First-principles data

C<sub>6</sub>H<sub>8</sub>O<sub>4</sub> (P1) (4 GPa) was studied in HISS, where its computed smallest valence-to-conduction band gap at the same k-point equals 5.646 eV.
Al<sub>2</sub>CF<sub>2</sub> (R-3m) was studied in HSE06+D3(BJ), where its computed smallest valence-to-conduction band gap at the same k-point equals 2.126 eV.
Measurements on PbBr2 (Pnma) find an optical gap of 3.93 eV (8 K, two-photon excitation spectroscopy). Within GW (G₀W₀@r2SCAN), cotunnite-type PbBr<sub>2</sub> is found to have a computed smallest valence-to-conduction band gap at the same k-point of 4.412 eV.
As measured, As2Te3 (monoclinic, C2/m) has a band gap of 1.0 eV (0 K). As2Te3 (C2/m) was studied in HSE06+D3(BJ) (remark: doubtful: a label or description may not fit the structure that was computed), where its computed smallest valence-to-conduction band gap at the same k-point equals 0.568 eV.
In experiments on Cu2ZnSiTe4 (I-42m), the band gap is 1.47 eV (tetragonal). stannite Cu<sub>2</sub>ZnSiTe<sub>4</sub> (I-42m) was studied in r2SCAN meta-GGA, where its computed smallest valence-to-conduction band gap at the same k-point equals 0.579 eV.
LiICl2 (P63/mmc) was studied in r2SCAN+SOC, where its computed smallest valence-to-conduction band gap at the same k-point equals 1.007 eV.
Within HSE06 hybrid DFT, KLiMoO<sub>4</sub> (I-4) (at the lattice parameters of KLiCrO<sub>4</sub>) is found to have a computed smallest valence-to-conduction band gap at the same k-point of 6.334 eV.
In<sub>2</sub>GaBNP<sub>3</sub> (P1) (+2% (010) biaxial strain, out-of-plane dimension fixed) was studied in HSE06 hybrid DFT, where its computed smallest valence-to-conduction band gap at the same k-point equals 0.733 eV, its ΔE vs. the undeformed cell equals 10.53 meV per atom and its half-trace of the in-plane stress tensor (compression negative) equals 4.759 GPa.
Within HSE06 hybrid DFT, Al2NP (R3m) (at 4 GPa) is found to have a computed smallest valence-to-conduction band gap at the same k-point of 0.329 eV.
Within PBE0, C<sub>3</sub>H<sub>5</sub>NS<sub>2</sub> (P-1) (1.5 GPa) is found to have a computed smallest valence-to-conduction band gap at the same k-point of 4.513 eV.
Sn<sub>2</sub>As<sub>2</sub>Te<sub>5</sub> (P-3m1) (-1.5% (0001) biaxial strain) was studied in LDA (VWN), where its computed smallest valence-to-conduction band gap at the same k-point equals 0.241 eV.
C14H14Cl2N2OZn (P-1) was studied in LDA+U, where its computed smallest valence-to-conduction band gap at the same k-point equals 1.865 eV.
Within HSE06 hybrid DFT, V<sub>2</sub>MoO<sub>8</sub> (Cmm2) (-0.75% uniaxial strain parallel to [100]) is found to have a computed smallest valence-to-conduction band gap at the same k-point of 2.590 eV.
Within HSE06 hybrid DFT, KNbI<sub>5</sub>Cl (P1) is found to have a computed smallest valence-to-conduction band gap at the same k-point of 1.356 eV.
Within DFT-LDA, HgSnF<sub>6</sub> (R-3) is found to have a computed smallest valence-to-conduction band gap at the same k-point of 2.610 eV.
AgZnNbO4 (I-4) (-1.5% biaxial strain in the (001) plane) was studied in HSE06 hybrid DFT, where its computed smallest valence-to-conduction band gap at the same k-point equals 4.354 eV, its ΔE vs. the undeformed cell equals 1.075 meV per atom and its half-trace of the in-plane stress tensor (compression negative) equals -0.550 GPa.